Computed values

Q: What does PET-OMat-S (machine-learned potential) give for FeWSe4 [P2/c]?
A: The cell volume per atom is 19 Å3/atom.

Q: What does DFT (r2SCAN) give for monoclinic VCrCa2O6 [C2/m] (on the lattice of Ca2CrTaO6)?
A: The magnetic moment per atom is 0.3 Bohr magnetons per atom.

Task: estimate the PET-OMAD-S (machine-learned potential) result for orthorhombic InAl3Cu2Ag [Amm2].
Answer: cell volume per atom 16 Å3/atom

Q: What does DFT (r2SCAN) give for monoclinic LuLaO3 [P2/c]?
A: The effective mass of electrons is 1.58 m_e.

Q: What does rVV10 give for 6R-TaSe2 (-0.5% biaxial strain in the (0001) plane)?
A: The average DOS within approximately ±0.2 eV of the Fermi level is 0.662 states/eV per atom, the energy relative to the unstrained structure is 0.615 meV per atom and the mean in-plane stress σ∥ (positive = tensile) is -0.834 GPa.

Task: estimate the LDA+U result for tetragonal YPO4 [I4_1/amd].
Answer: calculated band-gap energy 0.0 eV
When YPO4 (I41/amd) is measured, the optical gap is 8.55 eV (powder, 7 K, exciton peak in VUV luminescence excitation spectrum).

Q: What does r2SCAN+D3(BJ) give for trigonal Mo2ZrO8 [P-3m1] (+2% uniaxial strain along [1-100], other dimensions held)?
A: The energy relative to the unstrained structure is 1.996 meV per atom and the uniaxial stress (tension positive) is 2.529 GPa.

Task: estimate the LDA (VWN) result for hexagonal Au [P6/mmm].
Answer: average DOS within approximately ±0.2 eV of the Fermi level 0.272 states/eV per atom and mean Fermi velocity ⟨vF⟩ 14.34 10⁵ m/s

Q: What does MACE-MPA-0 (machine-learned potential) give for tetragonal FeRh [I4_1/amd]?
A: The cell volume per atom is 13 Å3/atom.
In the lab, FeRh (Pm-3m) shows a volume of 13.41 Å³/atom (diffraction).

Q: What does DFT (PBEsol) give for cubic VCsI6 [F-43m]?
A: The magnetic moment per atom is 0.1 Bohr magnetons per atom.

Task: estimate the MACE-MPA-0 (machine-learned potential) result for tetragonal Zr3Pb4O10 [I4/mmm].
Answer: formation energy from the elements -2.4 eV/atom

Task: estimate the r2SCAN+D3(BJ)-ATM result for tetragonal Al5Ti4Cu [P4/mmm] (+1.5% shear strain between [001] and [110]).
Answer: calculated band-gap energy 0.0 eV

Task: estimate the DFT (r2SCAN) result for rhombohedral SnCdO3 [R-3] (at 10 GPa).
Answer: cell volume per atom 12 Å3/atom

Task: estimate the PET-OMat-S (machine-learned potential) result for cubic SnCoNi2 [F-43m] (remark: without LO-TO splitting).
Answer: highest optical phonon frequency at Γ 231 cm-1

Task: estimate the DFT (r2SCAN) result for B19 PtTi [Pmma] (-1% biaxial strain in the (100) plane).
Answer: cell volume per atom 15 Å3/atom
Experimentally, unstrained PtTi (Pm-3m) has a volume of 16.26 Å³/atom (diffraction).

Task: estimate the PET-OMat-S (machine-learned potential) result for tetragonal FeTa2Si2 [P4/mbm] (at 8 GPa).
Answer: cell volume per atom 14 Å3/atom

Q: What does MACE-MPA-0 (machine-learned potential) give for trigonal Co2ZrP2 [P-3m1]?
A: The cell volume per atom is 14 Å3/atom.

Q: What does DFT-LDA give for orthorhombic Na4TlCl5 [Immm]?
A: The formation energy from the elements is -1.7 eV/atom.

Q: What does DFT (PBEsol) give for Cs2MnBr4 [I4/mmm] (remark: not the ground state)?
A: The calculated band-gap energy is 0.9 eV.

Q: What does DFT (r2SCAN) give for Ti2MoRh [Fm-3m]?
A: The formation energy from the elements is -0.5 eV/atom.

Task: estimate the hybrid DFT (HSE06) result for Cs2SrCdSb2 [P-4m2].
Answer: effective mass of electrons 0.15 m_e

Task: estimate the MVS result for 4H-Ge (+4.5% shear strain between [11-20] and [1-100]).
Answer: calculated Eg (direct) 0.690 eV

Q: What does DFT (r2SCAN) give for monoclinic SnSiO3 [P2/c] (remark: without LO-TO splitting)?
A: The highest optical phonon frequency at Γ is 1149 cm-1.

Task: estimate the DFT (PBEsol) result for trigonal IrRbSbO6 [P312] (+3.6% shear strain between [11-20] and [0001]) (remark: doubtful).
Answer: energy relative to the unstrained structure 0.785 meV per atom and tangential stress 0.400 GPa